Calculations on LaPt3Sn (space group P4mm) with mBEEF yield a density of states within about 0.4 eV of the Fermi level of 0.399 states/eV per atom. With optB88-vdW, we obtain for neutral antisite rhodium on the zinc sublattice in Sr-Rh-Zn compound Sr₂Rh₃Zn (space group R3̄m) (supercell size: 24 atoms) a density of states within about 0.4 eV of the Fermi level of 0.840 states/eV per atom. Calculations on Sn substituting for Al (site 2 of 3) in Ga5Al3N7P (space group Cm) (1 in 6) with DFT (PBEsol) yield a density of states within about 0.4 eV of the Fermi level of 0.067 states/eV per atom. Calculations on neutral antisite indium on the yttrium sublattice in Ca-Y-Pt-In compound CaYPt₄In₂ (space group P6̄m2) (supercell size: 32 atoms) with HSE06 hybrid DFT yield a density of states within about 0.4 eV of the Fermi level of 0.366 states/eV per atom. Calculations on manganese cobalt germanide (MnCoGe) (space group P6₃/mmc) with DFT (PBEsol) yield a density of states within about 0.4 eV of the Fermi level of 0.789 states/eV per atom, a spin polarisation near the Fermi level of -11.47 % and a largest spin moment on one atom of 2.487 μB. Experiment gives it an ordered moment of 2.4 μB (hexagonal Ni2In-type, for Mn, NMR). Calculations on the neutral silver vacancy in Pd-Ag-Al compound Pd₂Ag₂Al (space group I4/mmm) (supercell size: 25 atoms) with DFT (PBEsol) yield a density of states within about 0.4 eV of the Fermi level of 0.258 states/eV per atom. With GAM, we obtain for neutral antisite titanium on the palladium sublattice in Ti-Pd-Cu compound Ti₂PdCu₂ (space group P4/nmm) (supercell size: 40 atoms) a density of states within about 0.4 eV of the Fermi level of 0.777 states/eV per atom. Calculations on a carbon-for-boron substitution (3-fold site) in magnesium chromium iron boride (MgCrFe₂B₄) (space group Pmmm) (1 in every 16 substituted) with HSEsol yield a density of states within about 0.4 eV of the Fermi level of 0.201 states/eV per atom, a spin polarisation near the Fermi level of -19.38 %, a net spin moment of the cell of 25.98 μB and a largest spin moment on one atom of 2.494 μB. Calculations on Fe substituting for Ir in IrPtTe6 (space group R-3) (1 in 4) with r2SCAN+rVV10 yield a density of states within about 0.4 eV of the Fermi level of 0.411 states/eV per atom. With r2SCAN meta-GGA, we obtain for a neutral Sr vacancy in SrLa2InN (space group P4/mmm) (30-atom cell) a density of states within about 0.4 eV of the Fermi level of 0.534 states/eV per atom. With DFT (PBEsol), we obtain for Ni6Sn7Bi (space group Pm) a density of states within about 0.4 eV of the Fermi level of 0.442 states/eV per atom. With HSE12, we obtain for the neutral barium vacancy (next to 2 Rh) in Ba-Rh-Au compound Ba₅RhAu₂ (space group Pbam) (supercell size: 32 atoms) a density of states within about 0.4 eV of the Fermi level of 0.513 states/eV per atom.